Computed values

zinc sulphide [No. 186] (+0.75% [11̄00] uniaxial strain) was studied in r²SCAN, where its volume per atom equals 19.6 A^3/atom. When unstrained ZnS (16-layer polytype, P63mc) is measured, the volume is 19.78 Å³/atom (diffraction).
VNi [No. 38] was studied in MEAM (force field), where its min. optical phonon freq. at Γ (imag. as negative) equals -93.28 cm-1.
ordered ZnS₀.₆Se₀.₄ [No. 160] (-1.5% [0001] uniaxial strain) was studied in PBEsol, where its m_e* equals 0.14 m0.
Within PBEsol, Fe₇Ni [No. 10] (remark: without LO-TO splitting) is found to have a highest-frequency Γ mode without LO–TO splitting of 330 cm-1.
Mg₂Pb₅S₅Se₂ [No. 8] was studied in PBEsol, where its harmonic mean of the directional hole effective masses equals 0.254 m0.
Mn2RuAuSb2 [P-4m2] (+2% uniaxial strain along [110]) was studied in rMS-RPBEl, where its total magnetic moment per atom equals 1.29 μ_B/atom.
Within PBEsol, NaCdPbSb [F-43m] is found to have a bulk modulus B of 36 GPa.
Within PBEsol, Fe₅PtPdNi₃ [No. 99] is found to have a density of electronic states g(E) within roughly 0.2 eV on either side of the Fermi level of 0.708 states/eV per atom, a spin polarisation of the electronic states near the Fermi level of -50.61 %, a largest local magnetic moment (spin contribution) of 2.789 μ_B, a magnetocrystalline anisotropy energy (MAE, easy axis positive) of 0.336 meV atom⁻¹, a magneto-crystalline anisotropy energy (MAE) per volume (positive values favour an easy axis) of 4.536 MJ/m³ and an orbital magnetic moment of the most magnetic element of 0.060 μ_B.
Within PBEsol, ordered KPbAs₀.₅P₀.₅ [No. 160] is found to have a formation enthalpy of -0.28 eV/atom.
Within PBEsol, Nb3CoNi2Si3 [P3m1] (+1% biaxial strain in the (0001) plane, other dimensions held) is found to have a strain-induced change in total energy of 3.242 meV atom⁻¹ and an average in-plane normal stress (+ tensile, − compressive) of 3.808 GPa.
Within PET-OMat-S (machine-learned potential), V9Cu [Cmmm] (remark: without LO-TO splitting) is found to have a highest-frequency Γ mode without LO–TO splitting of 251 cm-1.
W₂VReS₈ [No. 44] was studied in r²SCAN (remark: doubtful: it includes the strain energy of another functional's geometry), where its formation enthalpy equals -0.89 eV/atom.
Within PBEsol, Mg₃Sn₃Se₂Te₄ [No. 12] (+2% [001] uniaxial strain) is found to have a strain-induced change in total energy of 1.647 meV atom⁻¹ and a uniaxial stress (+ tensile, − compressive) of 0.972 GPa.
NbPt₂Co [No. 123] was studied in HSE06, where its calculated energy gap equals 0.00 eV.
Within HSE06+D3, C10H6O6 [C2/c] (at 1.5 GPa) is found to have a volume per atom of 9.3 A^3/atom. Experimentally, C10H6O6 (C2/c) at ambient pressure has a volume of 10.47 Å³/atom (296 K, diffraction).
Within PET-OMat-S (machine-learned potential), CrRh₆Sn [No. 123] is found to have a volume per atom of 14.4 A^3/atom.
Within HSE06+D3(BJ), C5H6N2O5 [P-1] is found to have a m_e* of 6.08 m0.
Within r2SCAN+SOC, TiCrB₄ [No. 191] is found to have a density of electronic states g(E) within roughly 0.4 eV on either side of the Fermi level of 0.441 states/eV per atom.
Within AM05, BaMn2As2 [I4/mmm] is found to have a calculated energy gap of 0.00 eV. As measured, BaMn2As2 (I4/mmm) has a band gap of 0.86 eV (single crystal, infrared transmission).
Within SevenNet-0 (machine-learned potential), La₂YIn₃Te₆ [No. 12] (remark: without LO-TO splitting) is found to have a highest-frequency Γ mode without LO–TO splitting of 134 cm-1.
Ta3NiO8 [Cm] was studied in r²SCAN, where its total magnetic moment per atom equals 0.17 μ_B/atom.
A sheet of PbFI (uniaxially strained in-plane by +2%, normal to a shortest lattice vector) was studied in PBEsol, where its average nearest-neighbor distance equals 2.796 angstrom, its vertical distance between the top and bottom atoms equals 6.059 angstrom, its d_min(F–first shell) equals 2.523 angstrom, its distance from F to its farthest first-shell neighbor equals 2.556 angstrom and its in-plane transverse strain equals -0.466 %.
Zr3PtNiZnAl3 [P-6] was studied in mBEEF, where its density of electronic states g(E) within roughly 0.2 eV on either side of the Fermi level equals 0.421 states/eV per atom.
Within mBJ, MgMnO₂ [No. 11] is found to have a total magnetic moment per atom of 0.00 μ_B/atom.
Within PBEsol+DMFT, Cu₂Sn₃ZnO₆ [No. 99] (fixed Cd₂Sn₃ZnO₆ cell) is found to have a maximum long-time d-shell magnetic moment in the paramagnetic phase of 0.016 μ_B, a largest instantaneous d-shell magnetic moment of 0.290 μ_B and a quasiparticle mass renormalization of 1.001.
Within PBEsol, Rb₂CdGeSe₄ [No. 82] (I4̄-ordered, unlike-pair fraction 100%) is found to have a volume per atom of 31.5 A^3/atom.
Within LDA, MoSeTe [No. 186] (remark: doubtful: it includes the strain energy of another functional's geometry) is found to have a formation enthalpy of -0.49 eV/atom.
Ca2SnMg2Se5 [I4mm] (on the lattice of Pb2SnMg2Se5) was studied in r²SCAN, where its harmonic mean of the directional hole effective masses equals 0.143 m0.
WTi₂IrO₈ [No. 35] was studied in PBEsol, where its density of electronic states g(E) within roughly 0.4 eV on either side of the Fermi level equals 0.201 states/eV per atom.
Within HSE06, rocksaline MgMoN₂ (+0.5% [112̄0] uniaxial strain) is found to have an a-axis length of 2.893 angstrom, a c of 10.49 angstrom, a crystal density of 6.455 g/cm3, an average nearest-neighbor distance of 2.111 angstrom, a d_min(Mg–first shell) of 2.144 angstrom and a distance from Mg to its farthest first-shell neighbor of 2.149 angstrom. Measurements on unstrained MgMoN2 (P63/mmc) find a = 2.924 Å (powder XRD).
Sc₄ZrFe₅ [No. 123] (6 GPa) was studied in PBEsol+SOC, where its density of electronic states g(E) within roughly 0.2 eV on either side of the Fermi level equals 1.163 states/eV per atom, its largest local magnetic moment (spin contribution) equals 1.600 μ_B and its largest magnitude of the atomic orbital moment μ_L equals 0.056 μ_B.
Within WC, HfTiVN₄ [No. 36] is found to have a calculated energy gap of 0.00 eV.